Crystal & Symmetry & System & experimental value & Functional & Remark & Result \\
\hline
ScTaO4 & P-4m2 & - & - & r2SCAN meta-GGA & - & calculated band gap 3.08 eV \\
NbNO & I4₁md, #109 & (001) biaxial strain, ε∥ = +3%, ε⊥ = 0 & - & DFT (PBEsol) & - & mean distance to the nearest neighbour 1.941 Å; shortest distance from Nb to its first shell of neighbours 1.904 Å; longest distance from Nb to its first shell of neighbours 2.110 Å \\
FeTiBi₂O₆ & Amm2, #38 & (001) plane strained biaxially by -4.5% & - & DFT (PBE) & - & longest distance from Ti to its first shell of neighbours 1.868 Å; strain normal to the (001) plane 7.434 % \\
Al₂Ga₃ScN₆ & P3m1, #156 & - & - & DFT (PBEsol) & doubtful & mean electron mass 0.25 electron masses \\
BeLiAs & P4/nmm, #129 & (110) plane strained biaxially by +0.75% & - & HSE06@PBE & - & calculated band gap 1.67 eV \\
NiCoRuSi₆ & P3m1, #156 & (0001) plane strained biaxially by +3% & - & DFT (PBEsol) & doubtful & energy relative to the unstrained cell 19.27 meV/atom \\
ScAlYLaO₆ & R3, #146 & - & - & rSCAN & - & mean electron mass 0.69 electron masses \\
thallium lead triiodide & Pm3̄m, #221 & - & TlPbI3 (Cmcm): volume = 40.81 Å³/atom (diffraction) & PET-OMAD-S (machine-learned potential) & - & volume 47.0 Å³ per atom \\